[HSE06] PZT 50/50 (Pb2ZrTiO6) [I4/m, #87]: computed smallest direct gap = 3.655 eV
[PBE0@PBE] orthorhombic tin selenide [Pnma, #62], under biaxial strain of +2.4% in the (100) plane, other dimensions fixed (remark: doubtful: the step to a band edge, which was taken from another method's bands, may not hold here): computed smallest direct gap = 1.950 eV [measured: unstrained SnSe (orthorhombic (GeS-type, Pnma)): smallest direct gap 1.07 eV (single crystal, 20 K, photoreflectance)]
[HSE06@PBE] WHfLi2O6 [R3, #146]: computed smallest direct gap = 4.952 eV
[GW (G₀W₀@PBE)] SrPbHf2O6 [Amm2], -2.4% uniaxial strain along [010]: computed smallest direct gap = 4.548 eV
[r2SCAN] Zr3SiO8 [Immm, #71], using the Sn3SiO8 cell parameters: computed smallest direct gap = 3.154 eV
[PBEsol+D3(BJ)] ZnGa2S4 [P-42m]: computed smallest direct gap = 2.092 eV
[HSE06@PBE] ZnSn7O8 [Cm, #8]: computed smallest direct gap = 1.308 eV
[PBE] GeSiO4 [Pmn21, #31], under biaxial strain of +2.4% in the (001) plane, other dimensions fixed: computed smallest direct gap = 2.108 eV